First-principles data

N12 gives CrPt7 (I4/mmm) ([001] axis strained by +3%, remaining dimensions unchanged) a DOS near EF (about ±0.2 eV) of 1.513 states/eV per atom, a spin polarization near EF of 31.13 % and a highest spin magnetic moment among all atomic sites of 2.531 Bohr magnetons.
r2SCAN+D3(BJ) predicts that C20H12N4S4 (C2/c) has a B0 of 13 GPa.
SevenNet-l3i5 (machine-learned potential) gives RuCo2Ni2Si10 (R3m) (uniaxially strained by +2.4% along [0001]) an E_strained − E_unstrained of 2.143 meV per atom and a σ (uniaxial, tension positive) of 2.170 GPa.
Measurements on Ge (Fd-3m) find a shear modulus of 54.8 GPa and a Young's modulus of 131.9 GPa (298 K). GGA-PBEsol gives hexagonal-diamond germanium a G_Hill of 46.44 GPa, an E_Hill of 113.0 GPa, an elastic stiffness coefficient c11 of 133.4 GPa, an elastic stiffness coefficient c12 of 37.41 GPa, an elastic stiffness coefficient c13 of 24.93 GPa and an elastic stiffness coefficient c33 of 155.5 GPa.
MN15-L predicts that FePb2C6P6 (P-3) has a calculated smallest direct gap of 1.589 eV.
GGA-PBEsol predicts that PbZn4SSe4 (R3m) has a calculated band gap of 0.00 eV.
r2SCAN+rVV10 predicts that V5Pd (P4/mmm) ((001) biaxial strain, ε = +1.6%) has a calculated band gap of 0.00 eV.
r2SCAN+rVV10 gives Ni2CuAl6 (Immm) a calculated band gap of 0.00 eV.
r²SCAN predicts that Ge5Si7C4 (Pm) (+2% uniaxial strain along [001], other dimensions held) has a DOS near EF (about ±0.4 eV) of 0.069 states/eV per atom, an E_strained − E_unstrained of 4.354 meV per atom and a σ (uniaxial, tension positive) of 4.453 GPa.
HSE06+D3(BJ) gives Hf2SnS5Te (P3m1) (remark: doubtful: the average over energy may be far from the value at the Fermi level itself, and can even change the other way) a DOS near EF (about ±0.2 eV) of 0.084 states/eV per atom.
SCAN+rVV10 predicts that TlSnSbBr6 (P312) has a hole effective mass mh* harmonically averaged over directions of 0.567 m_0.
In experiments on Sr2SnO4 (Cmce), the optical gap is 4.6 eV (roughly, at an unstated temperature, by optical absorption). r2SCANh gives K2NiF4-type strontium orthostannate (I4/mmm) a calculated band gap of 4.43 eV.